crystal & space group & case & experiment & method & remark & result \\
\hline
rhombohedral Hg2AsBr & R3m & - & - & PBE+D3(BJ) & - & formation energy -0.14 eV atom⁻¹ \\
InGaAlSb$_3$ & P1 & Imm2 atomic arrangement & - & GGA-PBEsol & - & lattice constant a 4.429 Å; b lattice parameter 8.861 Å; c-axis length 9.909 Å; ρ$_{calc}$ 5.193 g/cm^3; mean distance to the closest neighbouring atom 2.691 Å \\
Cu$_3$Au$_3$Sn$_2$ & P-6m2 & - & - & optB86b-vdW & doubtful: it includes the strain energy of another functional's geometry & formation energy -0.01 eV atom⁻¹ \\
B2 BeNi & - & - & - & GGA-PBE & - & cell volume per atom 8.9 Å3/atom \\
GaBNP & P3m1 & - & - & PBE+D4 & - & lowest optical-branch frequency at the BZ center (negative for an imaginary mode) 179.4 1/cm \\
tetragonal BaTiO3 & P4mm & - & band gap 3.3 eV (n-type) & HSE & - & computed band-gap energy 3.22 eV \\
Ga$_2$LuAlO$_6$ & R3 & - & - & GGA-PBE & - & directional harmonic mean hole mass ⟨1/m$_h$*⟩⁻¹ 2.134 mₑ \\
CaMn$_2$Sb$_2$ & P-3m1 & - & ordered moment 3.38 μB (for Mn, by neutron diffraction, on a powder, where another study found 2.8 μB) & GGA-PBE & - & largest on-site spin moment 3.826 μB \\
Cu$_2$NiSn & F-43m & P = 10 GPa & - & LDA (VWN) & - & density of states N(E) averaged over approximately E$_F$ ± 0.2 eV 0.364 states/eV per atom; mean Fermi speed 8.799 10⁵ m/s \\
Sn$_2$GeSiO$_8$ & Pm & - & - & GGA-PBEsol & - & shortest center-to-vertex distance in the O coordination polyhedron 1.759 Å; longest center-to-vertex distance in the O coordination polyhedron 2.278 Å \\
MoSiAs & P4/nmm & - & - & PET-OMAD-S (machine-learned potential) & - & single-crystal elastic constant C44 85.60 GPa; polycrystalline Poisson's ratio ν (Hill average) 0.317; longitudinal acoustic velocity (polycrystalline average) 5.858 km/s; transverse sound velocity v$_t$ of the polycrystalline aggregate 3.032 km/s; Debye temperature from elastic constants 409.1 K \\
face-centered cubic palladium & - & - & bulk modulus 189 GPa (fcc) & optB86b-vdW & - & bulk modulus B$_0$ 189 GPa \\
CaRh2 & Fd-3m & at 10 GPa & - & GGA-PBE & - & lowest optical-branch frequency at the BZ center (negative for an imaginary mode) 89.21 1/cm \\
L10 PdNi & P4/mmm & - & - & GGA-PBEsol & - & single-crystal elastic constant C12 127.1 GPa; single-crystal elastic constant C13 182.6 GPa; single-crystal elastic constant C33 259.4 GPa; single-crystal elastic constant C44 122.0 GPa; largest on-site spin moment 0.745 μB; polycrystalline Poisson's ratio ν (Hill average) 0.328 \\
chalcopyrite zinc germanium arsenide & - & - & band gap 1.15 eV (chalcopyrite, at Γ) & r²SCAN & - & computed band-gap energy 0.62 eV \\
Mg$_2$SnSiN$_4$ & I-4 & under biaxial strain of +3% in the (001) plane & - & PBE+D3 & - & computed lowest direct bandgap 2.522 eV \\